monoclinic Ge1 O8 Si3 in C2, (001)-plane biaxial strain: +2.4% by r2SCAN => unit-cell edge length a 7.238 Å, lattice parameter b 7.232 Å, cell length c 6.961 Å, volumetric mass density 2.597 g/cm3, average nearest-neighbor distance ⟨d_NN⟩ 1.625 Å, shortest O–neighbor distance in the first coordination shell 1.611 Å
monoclinic Ag1 Cr1 S4 Zr1 in P2/m by PBEsol => heat of formation -0.93 eV/atom
AgAl7 in R-3m, on the lattice of CuAl7 by PBE => electronic density of states near the Fermi level (within about 0.2 eV) 0.369 states/eV per atom
orthorhombic Ba2 O6 Sn1 Ti1 in Amm2, under uniaxial strain of +1.5% in the [010] direction by PET-OMat-S (machine-learned potential) => total energy per atom referenced to zero strain 1.804 meV per atom, σ_uniaxial (tensile > 0) 2.695 GPa
trigonal La1 Se3 Y1 in P3m1 by GW (G₀W₀@PBE) => calculated lowest direct bandgap 2.466 eV
L21 LuAu2In by PET-OMat-S (machine-learned potential) => volume per atom 20.5 Å³ per atom; vs experimental value: volume 19.84 Å³/atom (diffraction)
hcp Hf in P63/mmc by PBEsol+SOC (remark: doubtful) => mean carrier speed at the Fermi energy 3.354 10⁵ m/s
Cr3Hf2ZrN6 in Amm2, at 12 GPa by PBEsol => calculated bandgap energy 0.00 eV
monoclinic Pd2 S3 Se1 in Pc, (001)-plane biaxial strain: +1.6% by rev-vdW-DF2 => unit-cell edge length a 7.493 Å, lattice parameter b 5.683 Å, cell length c 5.659 Å, volumetric mass density 5.347 g/cm3, average nearest-neighbor distance ⟨d_NN⟩ 2.242 Å, shortest S–neighbor distance in the first coordination shell 2.106 Å
Sn3Si3N8 in Pm by r2SCAN (remark: doubtful) => harmonic average of the effective mass of holes over crystal directions 2.191 mₑ
tetragonal N1 Ti1 W1 in P4/nmm by PBEsol => heat of formation -0.41 eV/atom
tetragonal zinc tantalate (ZnTa2O6) in P4_2/mnm by PBEsol => volume per atom 11.4 Å³ per atom; vs experimental value: ZnTa2O6 (Pbcn): volume 11.32 Å³/atom (diffraction)
monoclinic Al1 Ga4 Ta1 Ti4 in C2/m, under uniaxial strain of +2% in the [001] direction by PBE => longest Ti bond length in the first coordination shell 2.902 Å, average lateral strain -0.581 %
2H-SiC in P63mc by optB88-vdW => calculated lowest direct bandgap 4.061 eV; vs experimental value: SiC (3C, F-43m): smallest direct gap 6.0 eV (298 K)
tetragonal Br1 Cs1 I1 K1 in P4mm by HSE06@PBE => calculated bandgap energy 4.95 eV
MoN in P63/mmc, on the lattice of NbN by MACE-MPA-0 (machine-learned potential) (remark: without LO-TO splitting) => ω_max(Γ) 319 1/cm